hybrid DFT (HSE06) gives K2H2Se (C2/c) (remark: doubtful: two programs disagree under PBEsol; without LO-TO splitting) a maximum zone-center phonon frequency (no LO-TO splitting) of 4246 1/cm.
DFT (PBEsol) gives NiAu2CuSn2 (Immm) (+1.5% uniaxial strain along [001]) a mean atomic volume of 17.3 Å^3/atom.
DFT (PBEsol) predicts that BeMg<sub>3</sub>Te<sub>3</sub>S (Cm, No. 8) (remark: doubtful) has a conduction-band effective mass of 0.21 m_0.
SevenNet-l3i5 (machine-learned potential) gives Mg<sub>2</sub>HfO<sub>4</sub> (C2/m, No. 12) ((100) biaxial strain, ε = -2.25%) an elastic strain energy of 10.04 meV per atom and a mean in-plane stress σ<sub>∥</sub> (positive = tensile) of -5.499 GPa.
DFT (PBEsol) gives InCuSn (F-43m, No. 216) a mean atomic volume of 21.0 Å^3/atom.
DFT (r2SCAN) gives HgCd<sub>4</sub>Se<sub>5</sub> (R3m, No. 160) a frequency of the lowest Γ-point optical mode (negative values denote imaginary frequencies) of 19.17 1/cm, a directionally averaged lattice thermal conductivity κ<sub>L</sub> at 300 K of 1.948 W/(m K), a phonon thermal conductivity κ<sub>ph</sub> in the plane normal to c at 300 K of 2.259 W/(m K) and an isotopically pure lattice thermal conductivity κ<sub>pure</sub> at 300 K, averaged over x, y and z of 1.972 W/(m K).
hybrid DFT (HSE06) predicts that In3AlAs4 (R3m) (+2.4% uniaxial strain along [11-20], other dimensions held) has a calculated direct gap E<sub>g</sub>,dir of 0.622 eV, an elastic strain energy of 5.214 meV per atom and a uniaxial tensile stress (negative in compression) of 2.528 GPa.
DFT (r2SCAN) gives Ru<sub>2</sub>ZrGe (P4/mmm, No. 123) a D<sub>calc</sub> of 9.981 g cm⁻³, a mean nearest-neighbour distance of 2.707 Å, a mean interatomic distance between germanium and its 8 nearest neighbouring atoms of 2.707 Å and a mean interatomic distance between zirconium and its 8 nearest neighbouring atoms of 2.707 Å.
HSE06+BSE gives ZnHfO<sub>3</sub> (R3c, No. 161) a refractive index at 589 nm including excitonic effects of 2.172.
PET-OMAD-S (machine-learned potential) gives face-centered cubic Pb a mean atomic volume of 30.1 Å^3/atom. In the lab, it shows a volume of 30.32 Å³/atom (diffraction).
DFT (PBEsol) predicts that SrAl2Si2O8 (P-3) (on the lattice of BaAl2Si2O8) (remark: without LO-TO splitting) has a maximum zone-center phonon frequency (no LO-TO splitting) of 1124 1/cm.
PET-OMAD-S (machine-learned potential) gives Ca<sub>2</sub>AuBi (Fm-3m, No. 225) a compression modulus of 46 GPa.